| formula | space group | method | remark | result | experiment |
|---|---|---|---|---|---|
| t-HfO₂(100) covered by tetragonal Mo₃B₂(201) | - | r²SCAN+rVV10 | - | closest atomic contact across the interface 2.09 Å; interfacial dipole 2.06 eV | - |
| chalcopyrite magnesium silicon arsenide | - | HSE06 | - | computed minimum direct energy gap 1.78 eV; computed SOC-corrected band gap 1.73 eV | optical gap = 1.83 eV (at an unstated temperature) |
| Rh(111) on top of A-type sesquioxide-type La₂O₃(0001) | - | r²SCAN+rVV10 | - | vertical distance across the interface 2.19 Å | - |
| fcc Co(110)/monoclinic La₂SiO₅(100) stack | - | r²SCAN+rVV10 with HSE06 band edges | this method failed a lab check: a barrier's change between two metals on one substrate | electron Schottky barrier 2.15 eV; hole Schottky barrier 4.09 eV | - |
| P4/mmm K2PdCl4(201) on Fm-3m RbH(110), fit 2 | - | r²SCAN+rVV10 | - | work per unit area to separate the interface into two free surfaces 0.307 J m-2; closest atomic contact across the interface 2.61 Å; interfacial dipole 0.553 eV | - |
| orthorhombic CaZrO₃(010) covered by cubic Fe(100) | - | r²SCAN+rVV10 | this method failed a lab check: work of separation | work per unit area to separate the interface into two free surfaces 1.80 J m-2 | - |
| Al3Sc(111) on NaCl(110) (rock salt structure) | - | r²SCAN+rVV10 with HSE06 band edges | - | electron Schottky barrier 2.51 eV | - |
| Fm-3m YSe(100) on Fd-3m MgAl2O4(100) | - | r²SCAN+rVV10 | - | closest atomic contact across the interface 2.10 Å | - |
| tetragonal SrS₂(112) covered by cubic Ge(100) | - | r²SCAN+rVV10 | - | work per unit area to separate the interface into two free surfaces 0.906 J m-2; closest atomic contact across the interface 2.37 Å; interfacial dipole 1.58 eV | - |
| cubic RbBr(100) covered by orthorhombic Ca₂SiO₄(100), fit 2 | - | r²SCAN+rVV10 | - | work per unit area to separate the interface into two free surfaces 0.623 J m-2; closest atomic contact across the interface 2.70 Å; interfacial dipole -1.16 eV | - |
| Fm-3m CoSi2(111) on Fm-3m CeO2(111) | - | r²SCAN+rVV10 | - | closest atomic contact across the interface 1.68 Å; interfacial dipole 0.681 eV | - |
| cubic AlP(111)A covered by trigonal CaZn₂P₂(0001) | - | r²SCAN+rVV10 | - | work per unit area to separate the interface into two free surfaces 1.47 J m-2; closest atomic contact across the interface 2.34 Å; interfacial dipole -0.478 eV | - |
| Cu/Ga₂AsSb(110) | - | r2SCAN | - | interfacial energy γ 0.963 J m-2 | - |
| cubic Sc₄C₃(100)/cubic SrO(100) interface | - | r²SCAN+rVV10 with HSE06 band edges | - | ΔE_v (film relative to the substrate) 3.66 eV; ΔE_c (film relative to the substrate) -0.141 eV | - |
| chalcopyrite AgAlTe₂(110) covered by tetragonal HfH₂(101) | - | r²SCAN+rVV10 | - | closest atomic contact across the interface 2.17 Å; interfacial dipole -0.801 eV | - |
| monoclinic Y₂ZrN₃ | C2/m | r2SCAN | - | net magnetization 0.00 μ_B/atom | - |
| trigonal HfS₂(0001) covered by rutile-type IrO₂(110) | - | r²SCAN+rVV10 | this method failed a lab check: work of separation | work per unit area to separate the interface into two free surfaces 0.395 J m-2 | - |
| fluorite-type PtIn₂(110)/SiO₂(001) [I4̄2d] stack | - | r²SCAN+rVV10 with HSE06 band edges | this method failed a lab check: a barrier's change between two metals on one substrate | electron Schottky barrier 3.47 eV; hole Schottky barrier 4.36 eV | - |
| TiGe2 on InAlP2(001) | - | r2SCAN | - | interfacial energy γ 0.726 J m-2 | - |
| cubic ZnTe(110) covered by hexagonal Mo₂GaC(101̄0) | - | r²SCAN+rVV10 | this method failed a lab check: work of separation | work per unit area to separate the interface into two free surfaces 0.650 J m-2 | - |
| trigonal BaMg₂P₂(0001) covered by cubic Mg₂Ge(111) | - | r²SCAN+rVV10 | - | work per unit area to separate the interface into two free surfaces 1.66 J m-2; closest atomic contact across the interface 2.61 Å; interfacial dipole 0.0845 eV | - |
| Si0.96875Ge0.03125/Si0.375Ge0.625 on Si(001) | - | HSE06 with spin–orbit coupling | - | ΔE_c (second layer relative to the first layer) 0.219 eV; ΔE_v (first layer relative to the second layer) -0.623 eV; computed band gap E_g of the first layer 1.10 eV; computed band gap E_g of the second layer 0.693 eV | - |
| face-centered cubic Au(111) covered by H-phase Ti₂AlN(0001), fit 2 | - | r²SCAN+rVV10 | - | work per unit area to separate the interface into two free surfaces 4.61 J m-2; closest atomic contact across the interface 2.73 Å; ΔΦ (film relative to the substrate) -0.345 eV | - |
| junction between Cd₀.₆₈₇₅Hg₀.₃₁₂₅Se and Cd₀.₂₅Zn₀.₇₅Se, strained to InP (001) | - | HSE06 with spin–orbit coupling | - | ΔE_c (second layer relative to the first layer) 0.901 eV; ΔE_v (first layer relative to the second layer) 0.237 eV; computed band gap E_g of the first layer 0.726 eV; computed band gap E_g of the second layer 1.86 eV | - |
| F-43m BN(111)A on R-3c Ga2O3(0001), fit 2 | - | r²SCAN+rVV10 with HSE06 band edges | - | ΔE_v (film relative to the substrate) 2.86 eV; ΔE_c (film relative to the substrate) 4.02 eV | - |
| orthorhombic MgB₇(011) covered by tetragonal Sn(101) | - | r²SCAN+rVV10 | this method failed a lab check: work of separation | work per unit area to separate the interface into two free surfaces 1.94 J m-2 | - |
| hexagonal MoS₂(0001) covered by orthorhombic PdF₄(100) | - | r²SCAN+rVV10 | - | work per unit area to separate the interface into two free surfaces 0.705 J m-2; closest atomic contact across the interface 2.65 Å; interfacial dipole 4.53 eV | - |
| trigonal SrMg₂Sb₂(0001) covered by hexagonal Mo₂GaC(0001) | - | r²SCAN+rVV10 | this method failed a lab check: work of separation | work per unit area to separate the interface into two free surfaces 2.29 J m-2 | - |
| B1 MgO(100) covered by tetragonal Mo₂N(001) | - | r²SCAN+rVV10 | - | closest atomic contact across the interface 2.10 Å; interfacial dipole 2.41 eV | - |
| cubic Ir(100)/monoclinic AlNbO₄(201̄) stack | - | r²SCAN+rVV10 with HSE06 band edges | this method failed a lab check: a barrier's change between two metals on one substrate | electron Schottky barrier 2.79 eV; hole Schottky barrier 2.32 eV | - |
| tetragonal BaTiO₃(110) covered by tetragonal BaTe₂(112) | - | r²SCAN+rVV10 | - | work per unit area to separate the interface into two free surfaces 0.999 J m-2; closest atomic contact across the interface 2.48 Å; interfacial dipole -0.0665 eV | - |
| junction between Al₀.₃₁₂₅Ga₀.₆₈₇₅P₀.₆₈₇₅Sb₀.₃₁₂₅ and Ge, strained to Ge (110) | - | HSE06 with spin–orbit coupling | - | ΔE_v (first layer relative to the second layer) -0.551 eV; computed band gap E_g of the first layer 1.50 eV; computed band gap E_g of the second layer 0.716 eV | - |